Measurements on WO3 (P21/c) find a volume of 13.24 Å³/atom (diffraction).
Q: What does r²SCAN+D4 give for WO3 (tungsten trioxide) in #159?
A: The V/N is 12.2 A^3/atom.

Q: What does r²SCAN+rVV10 give for ilmenite-type O3SbTl in #148?
A: The modulus of rigidity (G) is 26 GPa and the elastic modulus is 65 GPa.

Q: What does HSE06 give for Se4SnZn2 in #121?
A: The V/N is 26.2 A^3/atom.

Q: What does r²SCANh give for Ba3Lu2WO9 in P-3m1?
A: The E_f is -3.29 eV atom⁻¹.